Measurements on PbTe (Fm-3m) find an ionisation energy of 5 eV (sum of gap and electron affinity). HSE03 gives the (110) surface of rock-salt PbTe (space group Fm-3m) (9.1 Å film) an ionization energy of 4.93 eV.
rev-vdW-DF2 gives a two-dimensional structure of W₂Se₃Te (space group Pmn2₁, No. 31) (1L) (remark: doubtful) an ionization energy of 4.98 eV.
When SiO2 (amorphous) is measured, the ionisation energy is 9.4 eV. revPBE+D3(BJ) gives a (101̄0) slab of low quartz (SiO₂) (11.4 Å slab) an ionization energy of 7.23 eV.
PBE predicts that a (112̄0) slab of CuPt-ordered InAlP₂ (space group R3m, No. 160) (8.1 Å slab) has an ionization energy of 5.53 eV.
LAK gives a (001) slab of SnGe₂O₆ (space group C2/c, No. 15) (7.9 Å slab) an ionization energy of 7.50 eV.
Measurements on WS2 (R3m) find an ionisation energy of 5.74 eV (film, 1 layer). PBE0@PBE predicts that a two-dimensional structure of WS₂ (space group P6₃/mmc, No. 194) (4-layer) has an ionization energy of 5.65 eV.
PBEsol predicts that a (010) slab of orthorhombic PbCl₂ (6.7 Å slab) has an ionization energy of 7.24 eV.
r2SCAN predicts that a (100) slab of Cd₃Hg₂SeTe₄ (space group I4̄m2, No. 119) (7.0 Å slab) has an ionization energy of 5.34 eV.
PBEsol gives a two-dimensional structure of Al₅GaSe₆ (remark: doubtful) an ionization energy of 5.80 eV.
BLYP predicts that a (110) slab of Pb₆S₅Se (space group P2/m, No. 10) (11.1 Å slab) has an ionization energy of 4.50 eV.
Experimentally, CsCl (Pm-3m) has an ionisation energy of 7.71 eV (photoelectric threshold). r2SCAN predicts that a (110) slab of alpha-CsCl (17.2 Å slab) has an ionization energy of 5.71 eV.
PBE gives a (010) slab of Al₂GaP₂As (space group Imm2, No. 44) (17.6 Å slab) an ionization energy of 5.36 eV.
PBEsol gives a (010) slab of Si₂P₂O (space group Cmc2₁, No. 36) (12.7 Å slab) an ionization energy of 5.25 eV.
PBE predicts that a (112̄0) slab of Ca₂SeTe (space group R3̄m, No. 166) (6.5 Å slab) has an ionization energy of 4.04 eV.
PBE predicts that a (101̄1) slab of SrAl₂Si₂ (space group P3̄m1, No. 164) (6.5 Å slab) has an ionization energy of 4.13 eV.
PBEsol gives a (001) slab of scheelite HfGeO₄ (5.2 Å slab) an ionization energy of 7.43 eV.
optB86b-vdW predicts that a (110) slab of chalcopyrite CuGaSe₂ (10.1 Å slab) has an ionization energy of 5.32 eV.
LDA predicts that a two-dimensional structure of BP (space group Fmm2, No. 42) (5-layer) has an ionization energy of 5.34 eV.
LDA predicts that a two-dimensional structure of bulk Janus 3R-MoSSe (2-layer) (remark: doubtful) has an ionization energy of 6.04 eV.
In the lab, Ge2SSe (alloy, Pnma) shows an ionisation energy of 5.6 eV (XPS). HSE06@PBE gives a two-dimensional structure of Ge₂SSe (space group Pmc2₁, No. 26) (3-layer) (remark: doubtful) an ionization energy of 4.72 eV.
r2SCAN predicts that a (001) slab of Cs₃HF₂ (space group Immm, No. 71) (6.4 Å slab) has an ionization energy of 3.66 eV.
r2SCAN gives a (100) slab of In₃PAsSb (space group Imm2, No. 44) (4.4 Å slab) an ionization energy of 4.95 eV.
r2SCAN gives the (100) surface of orthorhombic Bi2Se3 (space group Pnma) (5.8 Å film) an ionization energy of 5.75 eV.
PBE+D3 predicts that a (111) slab of α-Li₂O (16.0 Å slab) has an ionization energy of 4.12 eV.